Computed values

formula	space group	system	functional	remark	theoretical band-gap energy [eV]	measured
FeCo2Ni4Cu	Pmm2	-	DFT (PBEsol)	-	0.00	-
Cu2FeTiSe4	I-42m	-	r2SCAN+rVV10	-	0.55	-
SrMg2P2	P-3m1	-	HSE06@PBE	-	2.19	-
LiZn4PBi2	P4/mmm	under 1.5 GPa pressure	DFT (PBE)	-	0.00	-
In4TeSe2S	P3m1	P3m1 order with 12% unlike pairs	DFT-LDA	doubtful: the gap is so narrow that the bands may be crossed or inverted	0.02	-
Ti4Pt3NiGe4	R3m	+1.5% equibiaxial strain in (0001)	DFT (PBEsol)	-	0.77	-
hexagonal InGaO3	P6_3/mmc	-4.5% equibiaxial strain in (11-20)	GW (G₀W₀@PBE)	-	3.41	unstrained InGaO3 (β-Ga2O3 type, C2/m): band gap = 3.3 eV (approximate)
Sr2InTaO6	I4/m	-	GLLB-SC	-	6.83	Sr2InTaO6 (P21/c): band gap = 3.84 eV (powder, diffuse reflectance)
NaLaHf2O6	Amm2	under 2 GPa pressure	HSE06@PBE	-	5.61	-
Ag3CuI4	P-43m	-	r2SCAN meta-GGA	-	1.52	-
C	R-3m	+2.4% biaxial strain in the (0001) plane	GFN1-xTB (tight binding)	-	0.00	unstrained C (diamond, Fd-3m): band gap = 5.3 eV (298 K)
Al4PAs2Sb	Pmm2	+1% biaxial strain in the (001) plane	r2SCAN meta-GGA	-	1.04	-
gallium monophosphide	-	-	GW (G₀W₀@PBE)	-	2.20	band gap = 2.24 eV (sphalerite, 298 K)
AuBiS2	P3m1	-	HSE06 hybrid DFT	-	0.00	-
Cd2HgTe3	C222	+2% biaxial strain in the (001) plane	DFT (PBE)	-	0.00	-
ordered ZnTe0.75S0.25	P-43m	-1.6% equibiaxial strain in (001)	HSE06@PBE	-	1.88	-